First-principles data

| Formula | Space group | System | experimental value | Functional | Remark | Result |
|---|---|---|---|---|---|---|
| In3Ga2Te3Se2 | I4/mmm | - | - | PBEsol | - | a-axis lattice constant 4.165 angstrom; c 29.38 angstrom; density 6.675 g/cm³; mean nearest-neighbour (NN) spacing 2.867 angstrom; minimum nearest-neighbour distance 2.776 angstrom |
| Sc3AuIn2 | P4/mmm | - | - | r²SCAN | - | a-axis lattice constant 3.377 angstrom; c 11.30 angstrom; density 7.237 g/cm³; mean nearest-neighbour (NN) spacing 3.008 angstrom; minimum nearest-neighbour distance 2.911 angstrom |
| RbAgO2 | C2/c | selenium substituting for oxygen (SeO), 1 in every 16 substituted | - | HSE06 | - | a-axis lattice constant 7.007 angstrom; unit cell dimension b 9.480 angstrom; c 5.848 angstrom; ⟨d⟩ from the doped site to its 2 NNs 2.400 angstrom; ΔV_atom/V_atom 3.769 % |
| PdZn7 | Fm-3m | - | - | r²SCAN | - | a-axis lattice constant 7.637 angstrom |
| TlAuSe | C2/m | chlorine substituting for selenium (ClSe), 1 in every 12 substituted | - | r²SCAN | - | a-axis lattice constant 10.71 angstrom; unit cell dimension b 6.682 angstrom; c 5.590 angstrom; ⟨d⟩ from the doped site to its 2 NNs 2.412 angstrom; ΔV_atom/V_atom -0.766 % |
| sulfur(VI) oxide | P21/c | - | a = 6.2, b = 4.06, c = 9.31 Å (X-ray diffraction, on the paper's own axes) | r2SCAN+D3(BJ) | doubtful | a-axis lattice constant 6.095 angstrom; c 8.956 angstrom |
| CaLa2Se4 | P2/m | - | - | r²SCAN | - | a-axis lattice constant 7.211 angstrom; unit cell dimension b 4.373 angstrom; c 7.485 angstrom |
| 2H-CuAlO2 | P63/mmc | Mn substituting for Al, 1 in 8 | - | r²SCAN | - | a-axis lattice constant 2.867 angstrom; c 11.31 angstrom; ⟨d⟩ from the doped site to its 6 NNs 1.990 angstrom; ΔV_atom/V_atom 1.682 % |
| La2Pd4Al3Si | P-4m2 | - | - | r²SCAN | - | a-axis lattice constant 4.391 angstrom; c 10.05 angstrom |
| RbK3Au2P2 | Pm | - | - | r²SCAN | - | a-axis lattice constant 6.146 angstrom; unit cell dimension b 6.257 angstrom; c 6.259 angstrom |
| wurtzite cadmium monosulfide | - | tin substituting for cadmium (SnCd), 1 in every 24 substituted | - | HSE06 | - | a-axis lattice constant 4.190 angstrom; c 6.790 angstrom; ⟨d⟩ from the doped site to its 4 NNs 2.759 angstrom; ΔV_atom/V_atom 1.228 % |
| 2H-YCuO2 | P63/mmc | iridium substituting for copper (IrCu), x_Ir = 25% | - | r²SCAN | - | a-axis lattice constant 3.514 angstrom; c 11.48 angstrom; ⟨d⟩ from the doped site to its 2 NNs 1.966 angstrom; ΔV_atom/V_atom 0.237 % |
| antifluorite magnesium methanide | - | - | density = 2.503 g/cm³ (cubic) | r²SCAN | - | a-axis lattice constant 5.422 angstrom; density 2.526 g/cm³; mean nearest-neighbour (NN) spacing 2.348 angstrom; minimum nearest-neighbour distance 2.348 angstrom |
| Ta2Co3Al3 | P-4m2 | platinum substituting for cobalt (PtCo) (next to 4 Al, 4 Co and 4 Ta), 1 in every 12 substituted | - | PBEsol | - | a-axis lattice constant 3.767 angstrom; c 7.681 angstrom; ⟨d⟩ from the doped site to its 12 NNs 2.730 angstrom; ΔV_atom/V_atom 1.315 % |
| Bi4Sb2SeTe8 | P3m1 | - | - | r2SCAN+D3(BJ) | - | a-axis lattice constant 4.330 angstrom; c 30.92 angstrom |
| GaAlSeS | P-3m1 | - | - | r2SCAN+D3(BJ) | - | a-axis lattice constant 3.659 angstrom; c 15.98 angstrom |
| Sc3Zr | P-6m2 | Na substituting for Zr, 1 in 9 | - | r²SCAN | - | a-axis lattice constant 3.311 angstrom; c 10.35 angstrom; ⟨d⟩ from the doped site to its 12 NNs 3.309 angstrom; ΔV_atom/V_atom 0.449 % |
| artroeite (H2PbAlO2F3) | - | nitrogen substituting for oxygen (NO) (3-fold site), 1 in every 8 substituted | - | HSE06 | - | a-axis lattice constant 5.075 angstrom; unit cell dimension b 6.408 angstrom; c 6.855 angstrom; average distance from the dopant site to its nearest neighbor 1.018 angstrom; ΔV_atom/V_atom 0.617 % |
| TaSi2 | P3212 | W substituting for Si, 1 in 18 | - | r²SCAN | - | a-axis lattice constant 4.779 angstrom; c 6.652 angstrom; ⟨d⟩ from the doped site to its 14 NNs 2.860 angstrom; ΔV_atom/V_atom 1.458 % |
| CaCo2In9 | P6/mmm | - | - | r²SCAN | - | a-axis lattice constant 8.699 angstrom; c 4.170 angstrom |
| Sc2HfSiO7 | Cm | Se substituting for O (site 3 of 5), 3.57% Se | - | HSE06 | - | a-axis lattice constant 6.818 angstrom; unit cell dimension b 8.459 angstrom; c 5.305 angstrom; average distance from the dopant site to its nearest neighbor 2.235 angstrom; ΔV_atom/V_atom 2.479 % |
| GdGa2 | P6/mmm | - | a = 4.221, c = 4.141 Å (AlB2 type, X-ray diffraction) | PBEsol | - | a-axis lattice constant 4.188 angstrom; c 4.071 angstrom; density 7.970 g/cm³; mean nearest-neighbour (NN) spacing 2.665 angstrom; minimum nearest-neighbour distance 2.418 angstrom |
| YSi3 | I4/mmm | Bi substituting for Y (12-fold site), 1 in 8 | - | r²SCAN | - | a-axis lattice constant 7.208 angstrom; c 11.02 angstrom; ⟨d⟩ from the doped site to its 12 NNs 3.077 angstrom; ΔV_atom/V_atom 1.441 % |
| Na2PdSe2 | Cmc21 | chlorine substituting for selenium (ClSe) (site 2 of 2), x_Cl = 8.33% | - | r²SCAN | - | a-axis lattice constant 3.715 angstrom; unit cell dimension b 10.65 angstrom; c 11.35 angstrom; ⟨d⟩ from the doped site to its 2 NNs 2.635 angstrom; ΔV_atom/V_atom -0.142 % |